Calculated properties

vdW-DF-C09 run on CdZn2STeSe [Cm] finished: cell volume per atom = 25.6 Å³/atom
MS-B86bl run on Nb2IrAl3 [P63/mmc] finished: cell volume per atom = 15.5 Å³/atom
r2SCAN run on Cs2Rb2K4Pd3PtTe8 [P1] finished: cell volume per atom = 35.3 Å³/atom
LDA run on MnSi2 [I4/mmm] finished: cell volume per atom = 11.2 Å³/atom
PBEsol run on MgCr5Te6Se2 [R3m] finished: cell volume per atom = 24.6 Å³/atom
r2SCAN run on Ag3Cu2 [P4/mmm] finished: cell volume per atom = 15.0 Å³/atom
PET-OMAD-S+D3(BJ) (machine-learned potential) run on CdHg2SeTe2 [Cmc21] finished: cell volume per atom = 31.2 Å³/atom
HSE06 run on SnS2 [I-42d] finished: cell volume per atom = 29.7 Å³/atom
PBEsol run on Rh5Cu [P4/mmm] finished: cell volume per atom = 13.2 Å³/atom
PET-OMat-S (machine-learned potential) run on Ge [C2/m] finished: cell volume per atom = 19.7 Å³/atom; vs observed: Ge (Fd-3m): volume = 22.64 Å³/atom (298 K, diffraction)
r2SCAN run on CsRb3Gd4Se8 [R-3m] finished: cell volume per atom = 31.9 Å³/atom
PBEsol run on MnNiS2O8 [P-3m1] finished: cell volume per atom = 11.4 Å³/atom
MS-PBEl run on CuAl2Ru2 [P4/m] finished: cell volume per atom = 13.2 Å³/atom
HSE06 run on Ir4Cd3Si [Fmmm] finished: cell volume per atom = 15.5 Å³/atom
HSE06 run on MgCd2O3 [Cc] finished: cell volume per atom = 14.6 Å³/atom
r2SCAN+D3(BJ)-ATM run on Ta2Mo [P4/mmm] finished: cell volume per atom = 17.0 Å³/atom